Simulation summary

According to GGA-PBE, V6Ir7Ga8Al8 in I4mm, No. 107 has a unit cell dimension a of 8.549 Å and a unit-cell edge length c of 12.18 Å.
According to MACE-MPA-0 (machine-learned potential), tetragonal HfO2 ((001) plane strained biaxially by -2%) has a ΔE vs. the undeformed cell of 16.92 meV atom⁻¹ and an average in-plane stress (σxx + σyy)/2 (tensile > 0) of -12.44 GPa.
According to GW (G0W0@PBE), ZrSn2S6 in C2/m, No. 12 ((001) plane strained biaxially by -2.25%) has a calculated energy gap of 1.71 eV.
According to PET-MAD-S 1.6+D3(BJ) (machine-learned potential), TiWO5 in I4mm, No. 107 has a lowest zone-centre optic mode frequency (negative when imaginary) of -180.3 cm^-1.
At the PET-OMAD-S (machine-learned potential) level, BaScIr6Si4 in P6/mmm, No. 191 shows a lowest zone-centre optic mode frequency (negative when imaginary) of -82.55 cm^-1.
At the PBE+D3(BJ) level, MnReS4 in P-1 (-2.25% uniaxial strain along [001]) shows a longest S–neighbour distance in the first coordination sphere of 2.462 Å and an average transverse strain of 0.532 %.
According to r²SCAN, YIn2GaP4 in Pmm2, No. 25 (remark: doubtful: it includes the strain energy of another functional's geometry) has a heat of formation of -0.41 eV per atom.
At the MS2 level, InAlP2 in P-4m2, No. 115 (under uniaxial strain of -1% in the [110] direction) shows a cell volume per atom of 22.8 A^3/atom.
At the PBE0@PBE level, K4Na4SiGe3As8 in C2, No. 5 shows a calculated direct band gap of 2.142 eV.
At the PBE0@PBE level, GeSi5N8 in I-4, No. 82 (pressurized to 12 GPa) shows a calculated direct band gap of 6.359 eV.
At the PET-OMAD-S (machine-learned potential) level, Si8C7Ge in Pm, No. 6 (under uniaxial strain of +0.75% in the [010] direction) shows a ΔE vs. the undeformed cell of 0.686 meV atom⁻¹ and a uniaxial stress (tension positive) of 2.525 GPa.
According to GGA-PBE, trigonal Se in P3221 (remark: doubtful: it relaxed to a cell whose proportions differ from the given one's by over 8%) has a Voigt–Reuss–Hill shear modulus of 6.42 GPa, a Young's modulus (Voigt–Reuss–Hill average) of 15.72 GPa, a second-order elastic constant C11 of 7.67 GPa, a second-order elastic constant C12 of 2.53 GPa and a second-order elastic constant C13 of 9.34 GPa. Experimentally, it has a shear modulus of 9.2 GPa (hexagonal, 300 K, Voigt-Reuss-Hill average of measured single-crystal constants), a Young's modulus of 24 GPa, a C11 of 18.7 GPa (hexagonal, single crystal, 300 K), a C12 of 7.3 GPa (trigonal, single crystal, 298 K) and a C13 of 20.2 GPa (at room temperature, on a single crystal).
According to r²SCAN, Sr3Bi2O8 in R-3m has a mh* (harmonic average over directions) of 0.942 m_e.
At the PBE+D3 level, Ca2CdSnF8 in P4mm, No. 99 (lattice parameters set to Ca2PbSnF8 values) shows a calculated direct band gap of 3.248 eV.
According to GGA-PBEsol, Cs2PbGeO4 in C2, No. 5 has a heat of formation of -1.53 eV per atom.
At the PBE+D4 level, Ga2Al2AsP3 in Fmm2, No. 42 (under uniaxial strain of +1% in the [010] direction) (remark: doubtful: the k-points may have missed a band edge, or a crossing of bands) shows a CBM effective mass of 0.29 m_e.
According to r²SCAN, ScTiCu2 in P4/mmm, No. 123 has a mean density of states in a window of roughly ±0.2 eV centred on EF of 0.854 states/eV per atom, a mean Fermi velocity ⟨vF⟩ of 2.982 10⁵ m/s, a near-EF spin polarization of 25.72 % and a maximum spin magnetic moment on a single atom of 0.473 μB.
According to rev-vdW-DF2, Pd3AlPb2Br2 in Imm2, No. 44 (pressurized to 3 GPa) has a longest Br–neighbour distance in the first coordination sphere of 2.868 Å and a relative volume variation of -8.211 %.
At the MACE-MPA-0 (machine-learned potential) level, AuS in P63mc shows a cell volume per atom of 23.0 A^3/atom.
At the PET-OMat-S (machine-learned potential) level, AlNbC2 in P6_3mc, No. 186 shows a second-order elastic constant C44 of 65.01 GPa.
According to PET-MAD-S 1.6 (machine-learned potential), Ca3Al in Fm-3m, No. 225 has a lowest zone-centre optic mode frequency (negative when imaginary) of 122.5 cm^-1.
At the GW (G0W0@PBE) level, cubic SbNa3 in Fm-3m shows a calculated direct band gap of 1.115 eV. In experiments on SbNa3 (hexagonal, Na3As type, P63/mmc), the band gap is 1.1 eV (n-type).
According to MACE-MPA-0 (machine-learned potential), BaPbSn2O6 in Pmm2 has a cell volume per atom of 14.5 A^3/atom.
According to PBEsol0, InPO4 in Cmmm, No. 65 has a calculated energy gap of 3.68 eV. As measured, InPO4 (orthorhombic, Cmcm) has a band gap of 4.5 eV.
At the PET-OMat-S+D3(BJ) (machine-learned potential) level, Rb2PdC2 in P-3m1 shows a Voigt–Reuss–Hill shear modulus of 14.40 GPa, a Young's modulus (Voigt–Reuss–Hill average) of 37.88 GPa, a second-order elastic constant C11 of 37.68 GPa, a second-order elastic constant C12 of 18.60 GPa, a second-order elastic constant C13 of 8.64 GPa and a second-order elastic constant C33 of 228.3 GPa.
At the GFN1-xTB (tight binding) level, WMoS4 in Cm, No. 8 ((100) plane strained biaxially by -1.2%) shows a cell volume per atom of 16.8 A^3/atom.
According to GGA-PBEsol, Ru7Co in P4/mmm (+0.8% uniaxial strain along [001]) has a mean density of states in a window of roughly ±0.2 eV centred on EF of 1.123 states/eV per atom, a ΔE vs. the undeformed cell of 0.941 meV atom⁻¹ and a uniaxial stress (tension positive) of 3.055 GPa.
At the PET-OMat-S (machine-learned potential) level, Y2Pt8GaAl in Cmmm, No. 65 shows a cell volume per atom of 18.0 A^3/atom.
At the GGA-PBE level, Ba2OI2 in Ibam shows a unit cell dimension a of 7.760 Å, a unit-cell parameter b of 14.04 Å, a unit-cell edge length c of 6.870 Å, a mass per unit volume of 4.832 g cm⁻³, a mean nearest-neighbour (NN) spacing of 2.978 Å and a shortest center-to-vertex distance in the Ba coordination polyhedron of 2.541 Å. Experiment gives Ba2OI2 (Ibam) a = 7.472 Å (single crystal, 173 K, single-crystal X-ray diffraction, on the paper's own axes).
At the MACE-MPA-0 (machine-learned potential) level, K2InGaSe4 in I-42m, No. 121 shows a cell volume per atom of 29.0 A^3/atom.
At the GGA-PBEsol level, Al4SbAs3 in P-43m (+1.5% biaxial strain in the (001) plane) shows a cell volume per atom of 24.8 A^3/atom.
At the r²SCAN level, ScGaAlN3 in P3m1, No. 156 shows a cell volume per atom of 12.1 A^3/atom.